Within DFT (LDA), In4PN2Sb (space group Pm) is found to have a computed band gap of 0.00 eV.
Within hybrid DFT (HSE06), WMo2Se2Te4 (space group P3m1) (+1% biaxial strain in the (0001) plane) is found to have a computed band gap of 0.75 eV.
AuNCO (space group Cmcm) (fixed AgNCO cell) was studied in HSE06+D3(BJ), where its computed band gap equals 1.91 eV.
Within hybrid DFT (HSE06), MgCdZn3S5 (magnesium cadmium zinc sulfide) (space group R3m) (-2% biaxial strain parallel to (0001)) is found to have a computed band gap of 2.86 eV.
Bi3SbSe4Te2 (space group Cm) was studied in HSE06+D3(BJ), where its computed band gap equals 0.38 eV.
RbLaIn2Cl6 (rubidium lanthanum indium chloride) (space group R3) was studied in hybrid DFT (HSE06), where its computed band gap equals 4.50 eV.
Within HSE12s, akimotoite (MgSiO3) (space group R-3) is found to have a computed band gap of 8.72 eV. Experimentally, MgSiO3 (enstatite, Pbca) has a band gap of 8.8 eV (300 K, normal-incidence specular reflectance).
AsTe2 (space group P21) was studied in rVV10, where its computed band gap equals 0.00 eV.
Li2SnSTe2 (space group P3m1) was studied in DFT-PBEsol, where its computed band gap equals 0.00 eV.
α-Ga2O3 (space group R-3c) was studied in HSEsol, where its computed band gap equals 4.46 eV. In experiments on Ga2O3 (R-3c), the band gap is 5.1 eV (α, corundum).
Sr2CAs2ClBr (space group Cm) was studied in WC, where its computed band gap equals 1.07 eV.
CdZrO3 (cadmium zirconium oxide) (space group Pnma) (fixed CaZrO3 cell) was studied in optB88-vdW, where its computed band gap equals 2.50 eV.
Within DFT (r2SCAN), Li3TaO4 (lithium tantalum oxide) (space group C2/m) ((001) biaxial strain, ε∥ = +2%, ε⊥ = 0) is found to have a computed band gap of 3.36 eV. Experiment gives unstrained Li3TaO4 (alloy, Fm-3m) a band gap of 4.65 eV.
In4AlAs4Sb (space group R3m) was studied in r2SCAN+D4, where its computed band gap equals 0.27 eV.
Within HISS, Ga2NAs (space group P3m1) is found to have a computed band gap of 0.00 eV.
Within LAK, laitakarite (Bi4Se3) (space group R-3m) ((0001) biaxial strain, ε∥ = +3%, ε⊥ = 0) is found to have a computed band gap of 0.00 eV.
Within hybrid DFT (HSE06), Cd6Te5Se (space group Cm) is found to have a computed band gap of 1.35 eV.
Within DFT (r2SCAN), CdHg2ZnTe4 (cadmium mercury zinc telluride) (space group P-4m2) (+2% biaxial strain parallel to (110)) is found to have a computed band gap of 0.22 eV.
Within hybrid DFT (HSE06), YAl2N3 (yttrium aluminum nitride) (space group Cmc21) is found to have a computed band gap of 3.38 eV.
Within DFT (r2SCAN), Si3C (space group P3m1) (at 6 GPa) is found to have a computed band gap of 0.00 eV.
Within hybrid DFT (HSE06), intermetallic Mg3ZrTi2Pd6 (space group Immm) is found to have a computed band gap of 0.00 eV.
Within hybrid DFT (HSE06), HfZrO4 (hafnium zirconium oxide) (space group I-4m2) (+0.75% biaxial strain parallel to (001)) is found to have a computed band gap of 5.61 eV.
Within DFT-PBEsol, intermetallic TiTaCr4 (space group F-43m) ((110) biaxial strain, ε∥ = +2%, ε⊥ = 0) is found to have a computed band gap of 0.00 eV.
BaHfP2O8 (space group P-3m1) (-1.5% biaxial strain parallel to (0001)) was studied in v2-sregTM, where its computed band gap equals 4.71 eV.